formula, space group, system, method, computed E_g [eV], experimental value
Mg2HgZnSe4, R3m, on the lattice of Mg2HgZnS4, r2SCANh, 2.00, -
C34H26, P-1, -, DD-RSH-CAM, 3.20, -
Yb3Ag2HgGe3, Amm2, -, HSE06, 0.00, -
Zr3Se2, I4/mmm, at 1.5 GPa, HSE06+D3(BJ), 0.00, -
Sr4Ti3O10 (strontium titanium oxide), I4/mmm, at a pressure of 3 GPa, WC, 1.80, "Sr4Ti3O10 (I4/mmm): band gap 3.39 eV (film, 49.3 nm, in the basal plane, ellipsometry and reflectivity)"
intermetallic SrMgAg5, I-4m2, (001) plane strained biaxially by +0.5%, r²SCAN, 0.00, -
Fe10CoNi, P-1, -, HISS, 0.00, -
intermetallic La3Zn2Hg4, C2/m, -, vdW-DF3-opt1, 0.00, -
SrLaInO4 (strontium lanthanum indium oxide), I4mm, -, PBEsol, 2.83, -
MnNi3Se2S2, Cmm2, -, PBEsol+DMFT, 0.00, -
α-Bi2O3, P21/c, "+2% uniaxial strain along [100], other dimensions held", PBEsol, 2.07, unstrained Bi2O3 (P21/c): band gap 2.8 eV (approximate)
VSnPtTe6 (vanadium tin platinum telluride), Cm, -, r²SCAN, 0.00, -